trigonal As2Be2Ca [P-3m1, No. 164], -1% uniaxial strain along [0001]; HSE06@PBE; theoretical smallest valence-to-conduction band gap at the same k-point 2.399 eV
4H-SnSe2 [P63mc], -4.5% biaxial strain in the (0001) plane; HSE; theoretical smallest valence-to-conduction band gap at the same k-point 1.085 eV [measured: unstrained SnSe2 (CdI2 type, P-3m1): smallest direct gap 1.97 eV (single crystal, 77 K, allowed direct transitions, optical absorption edge)]
ZnSiN2 [R-3m]; GW (G₀W₀@PBE); theoretical smallest valence-to-conduction band gap at the same k-point 4.035 eV
InSc2AlN4 [P-4m2]; r2SCAN0; theoretical smallest valence-to-conduction band gap at the same k-point 3.945 eV
trigonal selenium [P3121, No. 152], +2% biaxial strain in the (0001) plane, other dimensions held; HSE; theoretical smallest valence-to-conduction band gap at the same k-point 1.334 eV [measured: unstrained Se (P3221): smallest direct gap 1.95 eV (at an unstated temperature)]
monoclinic SSeSn [Cc, No. 9], +0.8% uniaxial strain along [010]; PBE0; theoretical smallest valence-to-conduction band gap at the same k-point 3.231 eV
tetragonal GaInN2 [P-4m2, No. 115], -2% biaxial strain in the (001) plane; HSE06@PBE; theoretical smallest valence-to-conduction band gap at the same k-point 1.178 eV [measured: In0.5Ga0.5N (alloy, wurtzite, P63mc): band gap 1.75 eV (film, 295 K, optical absorption)]
rhombohedral In2SSe [R3m, No. 160]; PBE0@PBE; theoretical smallest valence-to-conduction band gap at the same k-point 1.746 eV
rhombohedral Al2PSb [R3m, No. 160], on the lattice of Al2AsSb; HSE06+D3(BJ); theoretical smallest valence-to-conduction band gap at the same k-point 0.819 eV
Pb2SSe, two-dimensional crystal, +2% uniaxial strain in its plane, at right angles to a shortest lattice vector, other dimensions held; GGA-PBEsol; theoretical smallest valence-to-conduction band gap at the same k-point 1.302 eV
orthorhombic indium(III) oxide [Fdd2, No. 43]; GGA-PBE (remark: doubtful); theoretical smallest valence-to-conduction band gap at the same k-point 0.505 eV [measured: In2O3 (Ia-3): band gap 2.6 eV]
trigonal Ga2In2Se3Te [P3m1, No. 156], -1.6% biaxial strain in the (0001) plane; PBE0@PBE; theoretical smallest valence-to-conduction band gap at the same k-point 1.913 eV
NaBiO2 [P4mm]; r²SCAN; theoretical smallest valence-to-conduction band gap at the same k-point 1.788 eV
hexagonal MoS4W [P-6m2, No. 187], +1% biaxial strain in the (0001) plane; PBE0@PBE; theoretical smallest valence-to-conduction band gap at the same k-point 2.795 eV [measured: unstrained MoS4W (alloy, P63/mmc): smallest direct gap 1.92 eV (80 K, reflectance)]
tetragonal BiOI [P4/nmm], +0.8% biaxial strain in the (001) plane; HSE06@PBE; theoretical smallest valence-to-conduction band gap at the same k-point 2.421 eV [measured: unstrained BiOI (P4/nmm): smallest direct gap 1.94 eV (298 K, optical absorption)]
defect chalcopyrite mercury thiogallate [I-4, No. 82]; GW (G₀W₀@PBE); theoretical smallest valence-to-conduction band gap at the same k-point 2.632 eV [measured: smallest direct gap 2.84 eV]
hexagonal lanthana [P6/mmm, No. 191], started as P-62m; GW (G₀W₀@PBE); theoretical smallest valence-to-conduction band gap at the same k-point 3.022 eV [measured: La2O3 (C-form, Ia-3): optical gap 5.6 eV (film, onset of strong absorption, UV absorption edge)]
orthorhombic Ba2O6SnTi [Amm2, No. 38]; HSE; theoretical smallest valence-to-conduction band gap at the same k-point 4.209 eV
bismuth(III) telluride, two-dimensional crystal; HSE06@PBE; theoretical smallest valence-to-conduction band gap at the same k-point 1.662 eV
WMoO6 [Pmm2], -4.5% biaxial strain in the (001) plane; AM05; theoretical smallest valence-to-conduction band gap at the same k-point 0.949 eV
tetragonal rutile stannic oxide, +3% uniaxial strain along [001], other dimensions held; PBE0@PBE; theoretical smallest valence-to-conduction band gap at the same k-point 3.027 eV [measured: SnO2 (P42/mnm): band gap 3.5 eV (n-type electrode)]
monoclinic HfPtS4 [P2/m, No. 10], -1.2% biaxial strain in the (100) plane; LAK; theoretical smallest valence-to-conduction band gap at the same k-point 1.346 eV
cubic lithium sulphide [Fm-3m, No. 225], at 4 GPa; GW (G₀W₀@PBE); theoretical smallest valence-to-conduction band gap at the same k-point 6.498 eV
tetragonal F2O5Pb3Tl2 [I4/mmm, No. 139], on the lattice of Pb3In2O5F2; r²SCAN; theoretical smallest valence-to-conduction band gap at the same k-point 1.615 eV
orthorhombic FeNa2O3 [Cmc21, No. 36], +0.5% biaxial strain in the (001) plane; PBE0 (remark: doubtful: the step to a band edge, which was taken from another method's bands, may not hold here); theoretical smallest valence-to-conduction band gap at the same k-point 2.956 eV
Cd2SeTe [P3m1], +1.6% biaxial strain in the (0001) plane; HSE; theoretical smallest valence-to-conduction band gap at the same k-point 1.171 eV
trigonal MgO2Zn [P3m1, No. 156], -1.5% uniaxial strain along [0001]; GGA-PBEsol; theoretical smallest valence-to-conduction band gap at the same k-point 1.716 eV [measured: MgO2Zn (alloy, P63mc): band gap 4.5 eV (film)]
cubic GeO4Ti [F-43m, No. 216], on the lattice of SiGeO4; HSE; theoretical smallest valence-to-conduction band gap at the same k-point 6.986 eV
zincblende aluminium phosphide [F-43m, No. 216], on the lattice of GaP; HSE06@PBE; theoretical smallest valence-to-conduction band gap at the same k-point 4.320 eV [measured: unstrained AlP (cubic, F-43m): smallest direct gap 3.6 eV (4.2 K, at Γ point)]
monoclinic BST50 [Pm, No. 6], at 6 GPa; GW (G₀W₀@PBE); theoretical smallest valence-to-conduction band gap at the same k-point 3.821 eV [measured: BaSrTi2O6 (alloy, Pm-3m): smallest direct gap 3.96 eV (film, optical transmittance)]
orthorhombic CdSSeZn [Pmm2, No. 25], at 0.5 GPa; LDA (VWN); theoretical smallest valence-to-conduction band gap at the same k-point 0.789 eV [measured: Cd0.5Zn0.5S0.5Se0.5 (wurtzite, P63mc): band gap 2.43 eV (film, 300 K, optical transmission)]
trigonal Cd2SSe [P3m1, No. 156], +2.25% biaxial strain in the (0001) plane; GGA-PBE; theoretical smallest valence-to-conduction band gap at the same k-point 0.808 eV